Calculated properties

beta-ruthenium tetraphosphide
functional: rev-vdW-DF2
atomic volume: 15.7 A^3/atom
experiment: volume = 15.44 Å³/atom (diffraction)

Pt3Ta (P2_1/m, no. 11)
functional: SCAN
atomic volume: 15.2 A^3/atom
experiment: volume = 15.35 Å³/atom (diffraction)

In3Lu5 (P6_3/mcm, no. 193)
functional: rev-vdW-DF2
atomic volume: 26.5 A^3/atom

HI3O9Sr (P2_1/c, no. 14)
functional: hybrid DFT (HSE06)
atomic volume: 15.4 A^3/atom

Tl2Te3 (dithallium tritelluride) (Cc, no. 9)
functional: r2SCAN+D4
atomic volume: 36.2 A^3/atom
experiment: volume = 32.91 Å³/atom (diffraction)

Gd5Si3 (P6_3/mcm, no. 193)
functional: DFT (r2SCAN)
atomic volume: 25.6 A^3/atom
experiment: volume = 25.19 Å³/atom (diffraction)

O12Rb2Se4Zn3 (P2_1/c, no. 14)
functional: r2SCAN+D3
atomic volume: 17.0 A^3/atom
experiment: volume = 17.32 Å³/atom (293 K, diffraction)

L12 Cu3Au (Pm-3m)
functional: r2SCAN0
atomic volume: 13.1 A^3/atom
experiment: volume = 13.08 Å³/atom (diffraction)

kagome-staircase nickel orthovanadate
functional: MS2
atomic volume: 10.5 A^3/atom
experiment: volume = 10.65 Å³/atom (diffraction)

beta-potassium hexafluoroaluminate
functional: revTPSS
atomic volume: 15.7 A^3/atom

Ga3Ge2O10Pr3S3 (P-62c, no. 190)
functional: rVV10
atomic volume: 16.1 A^3/atom

MnO4Pb2 (P-42_1c, no. 114)
functional: r2SCAN+D3
atomic volume: 14.9 A^3/atom
experiment: volume = 14.98 Å³/atom (diffraction)

CeClO4W (Pc, no. 7)
functional: B3LYP
atomic volume: 16.6 A^3/atom
experiment: volume = 15.78 Å³/atom (298 K, diffraction)

NaGe3P3 (Pmc21)
functional: r2SCAN+D4
atomic volume: 22.3 A^3/atom
experiment: volume = 22.51 Å³/atom (93 K, diffraction)

Ba2GdNbO6 (I4/m)
functional: PBE0
atomic volume: 15.3 A^3/atom
experiment: volume = 15.33 Å³/atom (diffraction)

matlockite-type strontium fluorochloride
functional: revPBE
atomic volume: 21.4 A^3/atom
experiment: volume = 19.74 Å³/atom (diffraction)

Cs2MgSe8Sn3 (P2_12_12_1, no. 19)
functional: vdW-DF-cx
atomic volume: 32.7 A^3/atom
experiment: volume = 33.29 Å³/atom (293 K, diffraction)

Cu2ZnSnS4 (CZTS) (I-4, no. 82)
functional: r2SCAN+rVV10
atomic volume: 19.6 A^3/atom
experiment: volume = 20.02 Å³/atom (293 K, diffraction)

diamond-cubic germanium (Fd-3m, no. 227)
functional: hybrid DFT (HSE06)
atomic volume: 23.0 A^3/atom
experiment: volume = 22.64 Å³/atom (298 K, diffraction)

Ti2AlN (P63/mmc)
functional: DFT (PBE)
atomic volume: 13.2 A^3/atom

alunite (Al3H6KO14S2)
functional: vdW-DF3-opt2
atomic volume: 9.3 A^3/atom
experiment: volume = 9.42 Å³/atom (diffraction)

CaO11Ta4 (P6_322, no. 182)
functional: DFT (PBEsol)
atomic volume: 12.8 A^3/atom
experiment: volume = 12.84 Å³/atom (diffraction)

rock-salt samarium monotelluride (Fm-3m, no. 225), 4f in valence
functional: DFT (PBEsol)
atomic volume: 32.0 A^3/atom

titanite (calcium titanium silicate) (C2/c, no. 15)
functional: AM05
atomic volume: 11.5 A^3/atom
experiment: volume = 11.45 Å³/atom (diffraction)

EuPO4 (europium phosphate) (P2_1/c, no. 14)
functional: DFT (r2SCAN)
atomic volume: 11.9 A^3/atom
experiment: volume = 11.57 Å³/atom (diffraction)

monoclinic zirconia
functional: revTPSS
atomic volume: 11.8 A^3/atom
experiment: volume = 11.74 Å³/atom (diffraction)

ThRh3 (Pm-3m)
functional: DFT (PBEsol)
atomic volume: 16.8 A^3/atom
experiment: volume = 18.17 Å³/atom (diffraction)

zircon-type ZrSiO4
functional: RPBE
atomic volume: 11.4 A^3/atom
experiment: volume = 10.94 Å³/atom (diffraction)

C6Cr23 (Fm-3m, no. 225)
functional: r2SCAN+D4
atomic volume: 10.3 A^3/atom
experiment: volume = 10.41 Å³/atom (diffraction)

Ca3WO6 (tricalcium tungstate) (P2_1/c, no. 14)
functional: PBE0
atomic volume: 12.8 A^3/atom
experiment: volume = 12.91 Å³/atom (diffraction)

B2 GaNi (Pm-3m, no. 221)
functional: r2SCAN0
atomic volume: 11.7 A^3/atom
experiment: volume = 12.09 Å³/atom (diffraction)

YNiSi3 (Cmmm)
functional: HSEsol
atomic volume: 15.8 A^3/atom
experiment: YNiSi3 (Amm2): volume = 16.59 Å³/atom (diffraction)